{"compound": "magnesium thiochromite (MgCr2S4)", "space_group": "C2/m", "method": "DFT-r2SCAN", "largest atomic moment [μB]": 2.67, "magnetisation [T]": 0.00, "lead of parallel spins over the best other order [meV per magnetic atom]": -16}
{"compound": "Sc3AlC2", "space_group": "P63/mmc", "method": "DFT-r2SCAN", "remark": "the magnetic order is undecided", "largest atomic moment [μB]": 0.19, "magnetisation [T]": 0.12, "size of the spin polarisation at Fermi level [%]": 67, "lead of parallel spins over the best other order [meV per magnetic atom]": 3}
{"compound": "ThCr2Si2-type SrCo2P2", "space_group": "I4/mmm", "method": "r²SCAN+rVV10", "remark": "the magnetic order is undecided", "largest atomic moment [μB]": 0.57, "magnetisation [T]": 0.16, "size of the spin polarisation at Fermi level [%]": 28, "lead of parallel spins over the best other order [meV per magnetic atom]": 3}
{"compound": "RuNbO4", "space_group": "Cmmm", "method": "r²SCAN+rVV10", "largest atomic moment [μB]": 0.57, "magnetisation [T]": 0.00, "size of the spin polarisation at Fermi level [%]": 0.00, "lead of parallel spins over the best other order [meV per magnetic atom]": -10}
{"compound": "PdPt4", "space_group": "Immm", "method": "DFT-r2SCAN", "remark": "the magnetic order is undecided", "largest atomic moment [μB]": 0.32, "magnetisation [T]": 0.21, "size of the spin polarisation at Fermi level [%]": 18, "lead of parallel spins over the best other order [meV per magnetic atom]": 2}
{"compound": "AlCa2O4", "space_group": "I4/mmm", "method": "r²SCAN+rVV10", "largest atomic moment [μB]": 0.25, "magnetisation [T]": 0.15, "size of the spin polarisation at Fermi level [%]": 95, "lead of parallel spins over the best other order [meV per magnetic atom]": 10}
{"compound": "SeTi5", "space_group": "C2/m", "method": "DFT-r2SCAN", "largest atomic moment [μB]": 0.87, "magnetisation [T]": 0.00, "size of the spin polarisation at Fermi level [%]": 0.00, "lead of parallel spins over the best other order [meV per magnetic atom]": -7}
{"compound": "Al2BMn2", "space_group": "Cmcm", "method": "DFT-r2SCAN", "largest atomic moment [μB]": 3.09, "magnetisation [T]": 0.00, "size of the spin polarisation at Fermi level [%]": 0.00, "lead of parallel spins over the best other order [meV per magnetic atom]": -22.4}
{"compound": "Pb27CrSn8Te36", "space_group": "Amm2", "method": "r²SCAN+rVV10", "remark": "the magnetic order is undecided", "largest atomic moment [μB]": 3.81, "magnetisation [T]": 0.02, "lead of parallel spins over the best other order [meV per magnetic atom]": 0.0}
{"compound": "CsF4Zn", "space_group": "P4/mmm", "method": "DFT-r2SCAN", "largest atomic moment [μB]": 0.29, "magnetisation [T]": 0.00, "size of the spin polarisation at Fermi level [%]": 0.00, "lead of parallel spins over the best other order [meV per magnetic atom]": -12}
{"compound": "AsCoZr", "space_group": "Pnma", "method": "DFT-r2SCAN", "remark": "the magnetic order is undecided", "largest atomic moment [μB]": 0.47, "magnetisation [T]": 0.00, "size of the spin polarisation at Fermi level [%]": 0.00, "lead of parallel spins over the best other order [meV per magnetic atom]": -2}
{"compound": "Ni15CoSi8O32", "space_group": "C2/m", "method": "r²SCAN+U", "largest atomic moment [μB]": 2.61, "magnetisation [T]": 0.02, "lead of parallel spins over the best other order [meV per magnetic atom]": -2}
{"compound": "CaFe3O12Ti4", "space_group": "Im-3", "method": "r²SCAN+U", "remark": "the magnetic order is undecided", "largest atomic moment [μB]": 3.42, "magnetisation [T]": 0.67, "lead of parallel spins over the best other order [meV per magnetic atom]": 0.0, "experiment": "ordered moment = 3.78 μB (for Fe, 1.5 K, neutron powder diffraction)"}
{"compound": "Sc4NiAl", "space_group": "F-43m", "method": "DFT-r2SCAN", "largest atomic moment [μB]": 0.12, "magnetisation [T]": 0.07, "size of the spin polarisation at Fermi level [%]": 6, "lead of parallel spins over the best other order [meV per magnetic atom]": 4}
{"compound": "magnesium ferrite (MgFe2O4)", "space_group": "Imma", "method": "r²SCAN+U+rVV10", "largest atomic moment [μB]": 3.94, "magnetisation [T]": 0.00, "lead of parallel spins over the best other order [meV per magnetic atom]": -215.9, "experiment": "MgFe2O4 (spinel, Fd-3m): ordered moment = 2.48 μB (for Fe, Fe3+ on octahedral B site, 14 mol% Mg on A sites, neutron diffraction), saturation magnetisation = 0.138 T (298 K, depends on heat treatment)"}
{"compound": "O6Ti2V", "space_group": "P4_2/mnm", "method": "DFT-HSE06", "largest atomic moment [μB]": 0.80, "magnetisation [T]": 0.00, "lead of parallel spins over the best other order [meV per magnetic atom]": -2}
{"compound": "Ir3K2O8", "space_group": "C2/m", "method": "DFT-r2SCAN", "largest atomic moment [μB]": 0.54, "magnetisation [T]": 0.00, "lead of parallel spins over the best other order [meV per magnetic atom]": -48}
{"compound": "AlGeNi6", "space_group": "P4/mmm", "method": "DFT-r2SCAN", "largest atomic moment [μB]": 0.33, "magnetisation [T]": 0.17, "size of the spin polarisation at Fermi level [%]": 73, "lead of parallel spins over the best other order [meV per magnetic atom]": 12}
{"compound": "In11O48TiW12", "space_group": "Cmmm", "method": "DFT-HSE06", "remark": "the magnetic order is undecided", "largest atomic moment [μB]": 0.62, "magnetisation [T]": 0.01, "lead of parallel spins over the best other order [meV per magnetic atom]": -1}
{"compound": "Al8Be7FeN24Si8", "space_group": "P1", "method": "DFT-r2SCAN", "remark": "the magnetic order is undecided", "largest atomic moment [μB]": 3.04, "magnetisation [T]": 0.11, "lead of parallel spins over the best other order [meV per magnetic atom]": -1}
{"compound": "spinel MnCr2S4", "space_group": "Fd-3m", "method": "DFT-r2SCAN", "largest atomic moment [μB]": 4.14, "magnetisation [T]": 0.54, "lead of parallel spins over the best other order [meV per magnetic atom]": -5, "experiment": "ordered moment = 4.7 μB (for Mn, at 4.2 K, by neutron diffraction), saturation moment per atom = 0.186 μB (spinel, low temperature, canted Mn sublattice)"}
{"compound": "copper iodate (Cu(IO3)2)", "space_group": "P2_1", "method": "r²SCAN+U+rVV10", "largest atomic moment [μB]": 0.74, "magnetisation [T]": 0.00, "lead of parallel spins over the best other order [meV per magnetic atom]": -1}
{"compound": "Ga3Ti5", "space_group": "P6_3/mcm", "method": "DFT-r2SCAN", "largest atomic moment [μB]": 0.47, "magnetisation [T]": 0.16, "size of the spin polarisation at Fermi level [%]": 44, "lead of parallel spins over the best other order [meV per magnetic atom]": 7}
{"compound": "LTT La2NiO4", "method": "r²SCAN+U", "largest atomic moment [μB]": 1.61, "magnetisation [T]": 0.00, "lead of parallel spins over the best other order [meV per magnetic atom]": -119, "experiment": "ordered moment = 1.7 μB (for Ni, roughly)"}
{"compound": "MgNi4Ti3", "space_group": "R-3m", "method": "DFT-r2SCAN", "remark": "the magnetic order is undecided", "largest atomic moment [μB]": 0.20, "magnetisation [T]": 0.00, "size of the spin polarisation at Fermi level [%]": 0.00, "lead of parallel spins over the best other order [meV per magnetic atom]": -1}
{"compound": "CSc3", "space_group": "R-3m", "method": "DFT-r2SCAN", "largest atomic moment [μB]": 0.67, "magnetisation [T]": 0.00, "size of the spin polarisation at Fermi level [%]": 0.00, "lead of parallel spins over the best other order [meV per magnetic atom]": -30}
{"compound": "Ca4F10Mn", "space_group": "I4/m", "method": "r²SCAN+U", "remark": "the magnetic order is undecided", "largest atomic moment [μB]": 4.44, "magnetisation [T]": 0.30, "lead of parallel spins over the best other order [meV per magnetic atom]": 0.0}
{"compound": "Ca8Co7La8Nb8O48Pd", "space_group": "P1", "method": "DFT-HSE06", "remark": "the magnetic order is undecided", "largest atomic moment [μB]": 2.63, "magnetisation [T]": 0.04}
{"compound": "ClMn16O31", "space_group": "Fmm2", "method": "r²SCAN+U", "largest atomic moment [μB]": 2.69, "magnetisation [T]": 0.01, "size of the spin polarisation at Fermi level [%]": 15, "lead of parallel spins over the best other order [meV per magnetic atom]": -14}
{"compound": "Y6Bi17CoO36", "space_group": "P1", "method": "DFT-r2SCAN", "remark": "the magnetic order is undecided", "largest atomic moment [μB]": 2.73, "magnetisation [T]": 0.05, "lead of parallel spins over the best other order [meV per magnetic atom]": 0.0}
{"compound": "CuMn2Pd6", "space_group": "P4_2/mnm", "method": "DFT-r2SCAN", "largest atomic moment [μB]": 4.14, "magnetisation [T]": 0.00, "size of the spin polarisation at Fermi level [%]": 0.00, "lead of parallel spins over the best other order [meV per magnetic atom]": -63}
{"compound": "maxwellite-type FFeNaO4S", "method": "r²SCAN+U", "largest atomic moment [μB]": 3.40, "magnetisation [T]": 0.00, "lead of parallel spins over the best other order [meV per magnetic atom]": -18}